Pd3In4 [P4/mmm] was studied in PBEsol, where its energy of formation equals -0.5 eV/atom. In experiments on K2SiF6 (Fm-3m), the formation enthalpy is -2956 kJ/mol (298 K). cubic K2SiF6 [Fm-3m] was studied in r²SCAN, where its energy of formation equals -3.4 eV/atom. Within r²SCAN, triclinic Sr(PF₆)F [P-1, #2] is found to have an energy of formation of -3.3 eV/atom. 3R-YCuO₂ was studied in r2SCAN+rVV10, where its energy of formation equals -2.6 eV/atom. Rb2PtCd [P-3m1] was studied in r²SCAN, where its energy of formation equals -0.1 eV/atom. Measurements on HgBr (I4/mmm) find a formation enthalpy of -206.9 kJ/mol for Hg2Br2 (298 K). Within HSE06+D3, tetragonal HgBr (mercury(I) bromide) [I4/mmm, #139] is found to have an energy of formation of -0.5 eV/atom. Within PBEsol, tetragonal ScCuH (scandium copper hydride) [P4/nmm, #129] is found to have an energy of formation of -0.5 eV/atom. monoclinic La₂NI₃ [C2/c, #15] was studied in r²SCAN, where its energy of formation equals -1.8 eV/atom. Within r2SCAN+D4, triclinic CdAlCl₄ (cadmium aluminum chloride) [P-1, #2] is found to have an energy of formation of -1.6 eV/atom. tetragonal intermetallic ScZr [P4/mmm, #123] was studied in PBEsol, where its energy of formation equals 0.0 eV/atom. tetragonal MgGa₂Te₄ (magnesium gallium telluride) [I-4, #82] was studied in r2SCAN+rVV10, where its energy of formation equals -0.6 eV/atom. Within r²SCAN, rhombohedral BaLa₃O₂ (barium lanthanum oxide) [R-3m, #166] is found to have an energy of formation of -1.8 eV/atom. Within r²SCAN, rhombohedral intermetallic BaSr₂Au [R-3m, #166] is found to have an energy of formation of -0.4 eV/atom. Li6Rh7Al16 [Fm-3m] was studied in r²SCAN, where its energy of formation equals -0.7 eV/atom. Mn2ZnAs2 [P2/m] was studied in r²SCAN, where its energy of formation equals -0.3 eV/atom. Within r²SCAN, Na5BiO5 [C2/m] is found to have an energy of formation of -1.5 eV/atom. In the lab, MgO (fcc, Fm-3m) shows a formation enthalpy of -143.84 kcal/mol, or -3.1188 eV/atom (298 K). Within HSE06, h-MgO [P63/mmc] is found to have an energy of formation of -2.8 eV/atom. Ba2Sr2PdO5 [Immm] was studied in r²SCAN, where its energy of formation equals -2.5 eV/atom. Within PBE, tetragonal intermetallic CsAu₂Bi₂ [I4/mmm, #139] is found to have an energy of formation of -0.2 eV/atom. trigonal (BF₃)₂(PF₃) [P3m1, #156] was studied in r2SCAN+rVV10, where its energy of formation equals -2.8 eV/atom. Within r2SCAN+rVV10, orthorhombic CsBi₂CuS₄ (cesium bismuth copper sulfide) [Cmc2₁, #36] is found to have an energy of formation of -0.7 eV/atom. Experiment gives MgF2 (sellaite, P42/mnm) a formation enthalpy of -1124.2 kJ/mol (298.15 K). MgF2 [Pa-3] was studied in HSE06, where its energy of formation equals -3.6 eV/atom. LiMnSb [R-3m] was studied in r²SCAN, where its energy of formation equals -0.5 eV/atom. In experiments on LiCuO (I4/mmm), the formation enthalpy is -391.9 kJ/mol (powder, 298 K, oxide melt drop solution calorimetry). tetragonal LiCuO (lithium copper oxide) [I4/mmm, #139] was studied in HSE06, where its energy of formation equals -1.3 eV/atom.